Computed values

alpha-Al2O3 [R-3c], at 10 GPa | DFT (PBEsol) | computed energy gap: 6.3 eV; vs expt.: Al2O3 (R-3c) at ambient pressure: band gap 8.8 eV
wurtzite indium(III) phosphide [P63mc, no. 186], +2.25% [11-20]/[1-100] shear strain | GW (G₀W₀@LDA) | computed energy gap: 1.0 eV; vs expt.: InP (P63mc): band gap 1.42 eV (nanostructure, 300 K, photoluminescence)
tetragonal Mn4SeTe3 [P4mm, no. 99], cell parameters taken from Fe4SeTe3 | LAK | computed energy gap: 0.0 eV
In2Al5PAs6 [Cm], +1.8% shear strain between [100] and [010] | HSE06@PBE | computed energy gap: 1.9 eV
monoclinic Au3Ag4In5 [Cm, no. 8], -2.25% biaxial strain parallel to (010), zero out-of-plane strain | DFT (r2SCAN) | computed energy gap: 0.0 eV
tetragonal Cu6SbSn [P4/mmm, no. 123] | DFT (PBE) | computed energy gap: 0.0 eV
monoclinic Mo4SSe6Te [Pm, no. 6], +4.5% [010] uniaxial strain | GFN1-xTB (tight binding) (remark: doubtful: it relaxed to a cell whose proportions differ from the given one's by over 8%) | computed energy gap: 0.7 eV
MgZnAl4O8 [F-43m] | DFT (PBEsol) | computed energy gap: 4.4 eV
trigonal Al2NP [P3m1, no. 156], +1% biaxial strain parallel to (0001), zero out-of-plane strain | hybrid DFT (HSE06) | computed energy gap: 0.2 eV
rhombohedral InGaSe2 [R3m, no. 160], +1% biaxial strain parallel to (0001) | r2SCAN+D3(BJ) | computed energy gap: 0.5 eV
tetragonal strontium zirconium oxide | BLYP | computed energy gap: 3.5 eV
orthorhombic SnSrHf2O6 [Amm2, no. 38] | PBE0@PBE | computed energy gap: 5.2 eV
trigonal InGa3As2Sb2 [P3m1, no. 156], +0.8% biaxial strain parallel to (0001) | PW91 | computed energy gap: 0.0 eV
trigonal PbZn3S4 [P3m1, no. 156] | B3LYP | computed energy gap: 1.9 eV
C14 NbMn2 | WC | computed energy gap: 0.0 eV
tetragonal HfZr3O8 [P-4m2, no. 115], -0.8% [001] uniaxial strain | GW (G₀W₀@PBE) | computed energy gap: 5.6 eV
rhombohedral Ga5AlN6 [R3, no. 146], +0.8% [0001] uniaxial strain | DFT (PBE) | computed energy gap: 2.0 eV
trigonal LN | HSE06@PBE | computed energy gap: 5.5 eV; vs expt.: band gap 4.0 eV (trigonal)
Mo2Te3S, 2D sheet, biaxial in-plane strain ε = +2.4% | DFT (PBEsol) | computed energy gap: 0.9 eV
monoclinic Sn2GeSi3N8 [Pm, no. 6], +2.4% [001] uniaxial strain | HSE06@PBE | computed energy gap: 3.2 eV
C [Fd-3m] | vdW-DF-cx | computed energy gap: 4.2 eV; vs expt.: band gap 5.5 eV (diamond)
CsCl-type AuZn, pressure: 5 GPa | DFT (r2SCAN) | computed energy gap: 0.0 eV; vs expt.: AuZn (CsCl type, Pm-3m) at ambient pressure: band gap 0 eV (a metal, no gap)
trigonal Mo3ReS5Se3 [P3m1, no. 156], +1.6% biaxial strain parallel to (0001), zero out-of-plane strain | PBE+D3(BJ) | computed energy gap: 0.0 eV
tetragonal lanthanum scandate (LaScO3) [I4/mcm, no. 140] | hybrid DFT (HSE06) | computed energy gap: 4.7 eV; vs expt.: LaScO3 (Pnma): band gap 6.0 eV (onset of optical conductivity)